Compound	Symmetry	Theory	Volume per atom [Å³ per atom]	lab value
Rb4K2AsBi	P3m1	PBEsol	44.3	-
CdZn2S3	Imm2	Stillinger-Weber (force field)	21.3	-
PtB	I4/mmm	r²SCAN	13.7	PtB (P63/mmc): volume 9.91 Å³/atom (diffraction)
copper germanium sulfide	Imm2	r²SCAN	18.3	-